Compound; Space group; Theory; Result; measured
cubic SbSI; F-43m; r2SCAN meta-GGA; volume 36.0 Å3/atom; SbSI (Pnma): volume 29.73 Å³/atom (diffraction)
monoclinic NiP2; C2/c; GGA-PBE; net magnetization 0.00 μ_B/atom; -
rhombohedral Mg2Be2ZrN4; R-3m; r2SCAN meta-GGA; "density 4.19 g/cm^3; energy above the convex hull of competing phases 60 meV/atom; cohesive energy 5.31 eV atom⁻¹"; -
monoclinic Na3BiZn2O6; C2/m; r2SCAN meta-GGA; volume 11.6 Å3/atom; -
rhombohedral CsCu3CdF12; R3m; r2SCAN meta-GGA; net magnetization 0.00 μ_B/atom; -
triclinic Cr2VO5; P-1; r²SCAN+U; ΔE_f -2.40 eV atom⁻¹; -
LaMoN2H; P4/mmm; r2SCAN meta-GGA; volume 12.0 Å3/atom; -
Ba2MoO4; Immm; r²SCAN+U; "max. atomic moment 1.08 Bohr magnetons; spontaneous magnetization 0.00 T; magnitude of the spin polarization at the Fermi level 0.0 %"; -
AlPS4; P-42c; r2SCAN meta-GGA; net magnetization 0.00 μ_B/atom; -
orthorhombic LuMgNiAl3; Cmcm; GGA-PBE; theoretical energy gap 0.00 eV; -
orthorhombic AcPtGe2; Cmcm; r2SCAN meta-GGA; volume 22.4 Å3/atom; -
half-Heusler HfIrSb; F-43m; r2SCAN meta-GGA; net magnetization 0.00 μ_B/atom; -